First-principles data

PBE+D3(BJ) gives TiBr3Cl (No. 3) a volume of 28 Å³ per atom. BLYP predicts that a (11-20) slab of AlGaMgO4 (No. 160) (7.9 Å film) has an electron affinity of 3.1 eV. DFT (PBE) predicts that TiMoN2 (P-3m1) has a mean Fermi velocity of 3.685 10⁵ m/s. rev-vdW-DF2 predicts that GeBi2Te4 (No. 160) has a volume of 32 Å³ per atom. In experiments on GeBi2Te4 (R-3m), the volume is 29.61 Å³/atom (diffraction). r2SCAN+D4 predicts that a (10-10) slab of 2H-silicon carbide (No. 186) (5.3 Å film, hydrogen-capped) has an ionization energy of 5.2 eV. DFT-LDA gives a (110) slab of RhCuAl2 (No. 123) (8.4 Å film) a density of states within about 0.2 eV of the Fermi level of 0.435 states/eV per atom. DFT (PBEsol) gives the (0001) surface of ilmenite-type MgSnO3 (R-3) (14.1 Å film) a mean distance to the nearest neighbour of 2.012 Å, a distance between the film's outermost nuclei of 12.29 Å and a shortest distance between two atoms of 1.901 Å. GFN1-xTB (tight binding) gives a neutral Si-on-Ge antisite in GeSi4C5 (I-4m2) (50-atom cell) a computed widest gap near the Fermi level of 2.022 eV and a computed gap between filled and empty levels of 2.022 eV. PET-OMat-S+D3(BJ) (machine-learned potential) predicts that InBiSb6Te12 (No. 6) has a bulk modulus of 32 GPa. WC gives MoGeSi (No. 63) a density of states within about 0.4 eV of the Fermi level of 0.197 states/eV per atom. MACE-MPA-0 (machine-learned potential) predicts that NbRu2Al (No. 123) has a lowest optical phonon at the zone centre (negative if imaginary) of 151.8 cm⁻¹. DFT (PBEsol) gives a (100) slab of emplectite CuBiS2 (6.2 Å film) an electron affinity of 3.5 eV.